First-principles data

## tetragonal ordered Sr₀.₅Ca₀.₅NbO₃ (P4/mmm)
SevenNet-0 (machine-learned potential) results
formation enthalpy: -2.73 eV/atom

## trigonal Al2 Ga1 N3 (P3m1)
r2SCAN0 results
calculated direct band gap: 5.341 eV
experiment: Al2 Ga1 N3 (alloy, P63mc): band gap = 4.87 eV (film, optical transmittance and reflectance)

## tetragonal Cd1 Fe1 Mn1 Pb1 (P4mm), P = 6 GPa
MACE-MPA-0 (machine-learned potential) results
volume: 17.1 Å3/atom

## Co3Cu (P-6m2)
SevenNet-0 (machine-learned potential) results
lowest ω_opt(Γ) (< 0 if imaginary): 44.80 cm-1